DFT results

At the vdW-DF-cx level, tetragonal titanium molybdenum nitride (TiMoN) [No. 119] shows a density of states within about 0.2 eV of the Fermi energy of 0.550 states/eV per atom.

According to PBEsol, Co2ZrSi2 [I4/mmm] (at 15 GPa) has a bulk modulus B of 263 GPa.

According to PBE, InScN2 [P3m1] (remark: doubtful) has a m_h* (harmonic average over directions) of 0.548 m0.

According to LDA, SrPd2Si2 [I4/mmm] has an atomic volume of 17.6 Å3/atom.

At the rigid-ion Morse (force field) level, rutile GeO2 (at 8 GPa) shows an atomic volume of 9.2 Å3/atom. In experiments on GeO2 (P42/mnm) at ambient pressure, the volume is 9.26 Å³/atom (diffraction).

According to r²SCAN, hexagonal VB2 has a phonon resistivity ρ_ph perpendicular to c at room temperature of 9.333 μΩ-cm, a c-axis electron-phonon resistivity at room temperature of 6.522 μΩ-cm, a total EPC strength λ of 0.319 and an electron mean free path at room temperature of 9.440 nm. In the lab, it shows a resistivity of 23 μΩ cm (AlB2 type) and a resistivity of 13 μΩ cm (295 K, handbook value).

According to PBEsol, cubic MgSiNi3 [No. 221] has a formation energy of 0.06 eV/atom.

At the PET-OMAD-S (machine-learned potential) level, cubic ordered Hf0.75Zr0.25N [No. 221] shows a S-wave velocity of the polycrystalline material of 3.534 km/s and a Θ_D (elastic) of 518.3 K.

According to MACE-MPA-0 (machine-learned potential), ScYAlN3 [P3m1] has an atomic volume of 11.6 Å3/atom.

According to PBEsol, cubic zinc telluride (ZnTe) [No. 216] has a cell parameter a of 6.068 Å, a D_calc of 5.736 g/cc, an average nearest-neighbor distance of 2.628 Å and an average distance between Zn and its 4 nearest neighbours of 2.628 Å. When ZnTe (F-43m) is measured, a = 6.101 Å and the density is 5.65 g/cm³.

At the rev-vdW-DF2 level, cubic ScPd3 intermetallic [No. 221] (on the lattice of TiPd3) shows a lowest optical-branch frequency at the BZ center (negative for an imaginary mode) of 151.4 cm-1.

According to PBEsol, tetragonal BPS4 [No. 82] has a m_e* of 2.06 m0.

According to PBEsol, orthorhombic ordered Si0.5Ge0.5 [No. 51] (-0.5% biaxial strain in the (001) plane) has a longitudinal acoustic velocity (polycrystalline average) of 6.337 km/s, a S-wave velocity of the polycrystalline material of 3.783 km/s and a Θ_D (elastic) of 450.7 K.

At the PET-OMAD-S (machine-learned potential) level, cubic zirconium platinum silicide (ZrPtSi) [No. 216] shows a longitudinal acoustic velocity (polycrystalline average) of 4.998 km/s, a S-wave velocity of the polycrystalline material of 2.511 km/s and a Θ_D (elastic) of 316.0 K.

At the optB88-vdW level, rhombohedral Ti2Mo3 intermetallic [No. 166] shows an atomic volume of 15.9 Å3/atom.

According to PBEsol, rhombohedral GaBAsSb [No. 160] (+0.8% biaxial strain in the (0001) plane) has a single-crystal elastic constant C33 of 186.7 GPa, a single-crystal elastic constant C44 of 48.97 GPa, an energy difference ΔE with respect to the unstrained lattice of 1.308 meV per atom, an average in-plane stress (tensile positive) of 1.512 GPa, a ν (Hill average) of 0.207 and a longitudinal acoustic velocity (polycrystalline average) of 5.253 km/s.

At the PET-OMAD-S (machine-learned potential) level, 3R-CuAlO2 shows a G_H of 76.56 GPa, a polycrystalline Young's modulus (Hill) of 201.1 GPa, a highest Γ-point phonon frequency of the simulation cell of 746.8 cm-1, a ν (Hill average) of 0.314, a longitudinal acoustic velocity (polycrystalline average) of 7.414 km/s and a S-wave velocity of the polycrystalline material of 3.864 km/s.

At the PBEsol level, TiZn3 [Fm-3m] shows a bulk resistivity at room temperature of 21.2 μΩ-cm.

According to HSEsol, trigonal strontium cadmium phosphide (SrCd2P2) [No. 164] (on the lattice of SrZn2P2) has a theoretical lowest direct band-gap energy E_dir of 1.718 eV.

According to PET-OMat-S (machine-learned potential), orthorhombic HInO2 [No. 31] has an atomic volume of 10.4 Å3/atom. In the lab, it shows a volume of 9.80 Å³/atom (diffraction).

According to r²SCAN, rhombohedral hafnium molybdenum vanadium carbide (HfMoVC2) [No. 160] has a bulk modulus B of 236 GPa.

According to PBE, hcp Zn (at 12 GPa) (remark: doubtful) has a mean magnitude of the group velocity on the Fermi surface of 14.04 10⁵ m/s.

At the PBE level, cubic SrF2 [No. 225] (-1.2% biaxial strain in the (001) plane) shows an atomic volume of 16.8 Å3/atom. In experiments on unstrained SrF2 (Fm-3m), the volume is 15.54 Å³/atom (diffraction).

At the PET-OMat-S (machine-learned potential) level, hexagonal LaAuGa intermetallic [No. 194] shows a bulk modulus B of 66 GPa.

At the GFN1-xTB (tight binding) level, trigonal B2NP [No. 156] (+1.5% biaxial strain in the (0001) plane) shows a m_h* (harmonic average over directions) of 0.365 m0, an energy difference ΔE with respect to the unstrained lattice of 5.985 meV per atom and an average in-plane stress (tensile positive) of 6.878 GPa.

According to TPSS, cubic AgMo3 intermetallic [No. 221] (remark: without LO-TO splitting) has a highest Γ-point phonon frequency of 243 cm-1.

At the PBE level, ZnSiN2 [P3m1] shows a single-crystal elastic constant C13 of 76.85 GPa, a single-crystal elastic constant C33 of 367.5 GPa, a single-crystal elastic constant C44 of 72.17 GPa, a ν (Hill average) of 0.268, a longitudinal acoustic velocity (polycrystalline average) of 7.850 km/s and a S-wave velocity of the polycrystalline material of 4.420 km/s.

At the PBE level, B2 NiAl [Pm-3m] shows a density of states within about 0.2 eV of the Fermi energy of 0.427 states/eV per atom and a mean magnitude of the group velocity on the Fermi surface of 6.888 10⁵ m/s.

According to SevenNet-l3i5 (machine-learned potential), hexagonal titanium molybdenum nitride (TiMoN2) [No. 187] has a lowest optical-branch frequency at the BZ center (negative for an imaginary mode) of -127.7 cm-1.

According to r2SCANh, wurtzite InN [P63mc] (+3% biaxial strain in the (0001) plane) (remark: doubtful: the step to a band edge, which was taken from another method's bands, may not hold here) has a theoretical bandgap energy of 0.47 eV. Experimentally, unstrained InN (P63mc) has a band gap of 0.7 eV (approximate).

According to HSE06, wurtzite CdO has a theoretical lowest direct band-gap energy E_dir of 1.119 eV. Measurements on CdO (Fm-3m) find a smallest direct gap of 2.22 eV (polycrystal, optical, degenerate n-type, annealed at 800 C, Burstein shifted, photocurrent spectroscopy).

According to Stillinger-Weber (force field), zincblende ZnSe [No. 216] (+0.8% biaxial strain in the (001) plane) has an atomic volume of 23.0 Å3/atom. Experimentally, unstrained ZnSe (F-43m) has a volume of 22.55 Å³/atom (diffraction).